{"formula": "MgGeP2", "sg": "R-3m", "xc": "PET-OMat-S (machine-learned potential)", "volume [Å³ per atom]": 18.1}
{"formula": "PtPdGe2", "sg": "P21/m", "case": "-3% uniaxial strain along [010]", "xc": "PET-OMat-S (machine-learned potential)", "volume [Å³ per atom]": 16.6}
{"formula": "CuZn", "sg": "R-3m", "case": "ε_biax = +1.5% in the (0001) plane", "xc": "GGA-PBE", "volume [Å³ per atom]": 13.3, "measured": "unstrained CuZn (Pm-3m): volume = 12.77 Å³/atom (diffraction)"}
{"formula": "RbScCuN2", "sg": "P-4m2", "xc": "SevenNet-0 (machine-learned potential)", "volume [Å³ per atom]": 18.8}
{"formula": "Mn7Zn6Ge2", "sg": "Fd-3m", "xc": "GGA-PBE", "volume [Å³ per atom]": 14.2}
{"formula": "PdSe2", "sg": "Pa-3", "xc": "PET-MAD-S 1.6 (machine-learned potential)", "volume [Å³ per atom]": 20.5, "measured": "PdSe2 (Pbca): volume = 21.20 Å³/atom (diffraction)"}
{"formula": "Y2CdSe4", "sg": "P3m1", "case": "at 0.5 GPa", "xc": "SevenNet-0 (machine-learned potential)", "volume [Å³ per atom]": 34.1}
{"formula": "C3Si2", "sg": "R3m", "case": "ε_biax = -3% in the (11-20) plane", "xc": "LDA", "volume [Å³ per atom]": 9.0}
{"formula": "Mo4S3Se4Te", "sg": "Cm", "xc": "PBE+D3(BJ)", "volume [Å³ per atom]": 19.4}
{"formula": "GaInAs2", "sg": "P3m1", "xc": "PET-OMAD-S (machine-learned potential)", "volume [Å³ per atom]": 25.5}
{"formula": "W3ReO12", "sg": "Amm2", "xc": "PET-OMAD-S (machine-learned potential)", "volume [Å³ per atom]": 13.7}
{"formula": "h-BN", "xc": "LDA", "volume [Å³ per atom]": 8.8, "measured": "volume = 9.04 Å³/atom (diffraction)"}